When RhPt2CuNi4 (space group I4/mmm, no. 139) is calculated with LDA+SOC, the computed energy band gap is 0.0 eV. We ran PBEsol on a (100)-oriented UPd2Ge2 surface (space group I4/mmm, no. 139) (6.1 Å slab) (remark: not the ground state) and found that its computed energy band gap is 0.0 eV. We ran HSE06 on NbMo2Rh (space group Ama2, no. 40) and found that its computed energy band gap is 0.0 eV. We ran r²SCAN on the (11-20) surface of Co3Ag2Cu2 (space group R3m) (3.9 Å film) and found that its computed energy band gap is 0.0 eV. When Ag3AsO4 (trisilver arsenate) (space group P-43n, no. 218) is calculated with LDA, the computed energy band gap is 0.0 eV. Experiment gives it a band gap of 1.6 eV (powder). We ran HSE06 on a (110) film of TiRhAs (roughly 8 angstroms thick, using the ordered phase's crystallographic axes) and found that its computed energy band gap is 0.6 eV. When a (110)-oriented Ti2Nb2CN3 surface (space group P4/mmm, no. 123) (4.3 Å slab) is calculated with r²SCAN+D3(BJ), the computed energy band gap is 0.0 eV. When Ag2CuIn (space group C2/m) is calculated with HSE06, the computed energy band gap is 0.0 eV. We ran PBEsol+DMFT on a (100)-oriented Ba2MnB2O6 surface (space group C2/m, no. 12) (12.5 Å slab) (remark: not the ground state) and found that its computed energy band gap is 3.8 eV. We ran TASK on a (100)-oriented Ga2AlSb3 surface (space group Cmc2_1, no. 36) (19.4 Å slab) and found that its computed energy band gap is 1.5 eV. We ran HISS on a (010)-oriented ZrNi5B2 surface (space group Immm, no. 71) (15.2 Å slab) and found that its computed energy band gap is 0.0 eV. When a sheet of CdI2-type cobaltous bromide (2L) is calculated with HSE12, the computed energy band gap is 4.2 eV. As measured, CoBr2 (P-3m1) has a band gap of 3.0 eV (film, 1 layer, scanning tunnelling spectroscopy). When Pt3ZnSb2 (space group Cmcm) is calculated with HSE12+SOC, the computed energy band gap is 0.0 eV. We ran HSE06 on La4AlGa3O12 (space group P-1, no. 2) and found that its computed energy band gap is 5.8 eV. We ran r²SCAN+D4 on the (001) surface of BaCu2S2 (space group Pnma) (15.3 Å film) and found that its computed energy band gap is 1.0 eV. In the lab, bulk BaCu2S2 (α, Pnma) shows a band gap of 2.3 eV. We ran LDA on a (100)-oriented YNiGe2 surface (space group Cmcm, no. 63) (4.0 Å slab) and found that its computed energy band gap is 0.0 eV.